InTe [I4/mcm] ((001) biaxial strain, ε = +3%) was studied in r²SCAN, where its min. optical phonon freq. at Γ (imag. as negative) equals -32.81 1/cm. Within r²SCAN, rocksalt LaS is found to have a near-Fermi-level density of states (DOS, window half-width ≈ 0.2 eV) of 0.553 states/eV per atom, a mean carrier speed at the Fermi energy of 7.231 10⁵ m/s, a VRH shear modulus G of 42.53 GPa, a modulus of elasticity (Hill average) of 109.1 GPa, an elastic stiffness coefficient c11 of 201.8 GPa and an elastic stiffness coefficient c12 of 24.48 GPa. BAs [P6₃/mmc] (uniaxial [112̄0] strain of +4.5%) was studied in r²SCAN+rVV10 (remark: doubtful: so small a gap may close between the k-points), where its computed VBM–CBM gap equals 0.07 eV. Experimentally, unstrained BAs (zincblende, F-43m) has a band gap of 1.82 eV. Within MACE-MPA-0 (machine-learned potential), B2 NiGa [Pm-3m] is found to have a volume per atom of 12.4 Å³/atom. In the lab, NiGa (Pm-3m) shows a volume of 12.02 Å³/atom (diffraction).